DFT results

r2SCAN+rVV10+SOC predicts that sodium substituting for calcium (NaCa) in intermetallic Ca2RuZn3 (space group R-3m) (substitution level 1/8) has a D(E) averaged from about 0.4 eV below to about 0.4 eV above EF of 0.428 states/eV per atom.
HSE06 hybrid DFT gives the potassium manganese fluoride KMnF3 (space group I4/mcm) a calculated max. energy gap near EF of 5.190 eV, a calculated energy gap between occupied and unoccupied states of 5.190 eV and a highest spin moment of any atom of 4.618 μ_B. In the lab, KMnF3 (Pnma) shows an ordered moment of 4.8 μB (for Mn, 10 K, neutron powder diffraction).
DFT (PBEsol) gives a neutral N vacancy (site 4 of 6) in Ga2B5N6As (space group Cm) (42-atom cell, from the pure elements) a defect formation energy of 2.5 eV.
DFT-LDA gives the (10-10) surface plane of calcium tin telluride CaSn2Te3 (space group P-3m1) (15.4 Å thick layer) an ionization potential of 5.0 eV.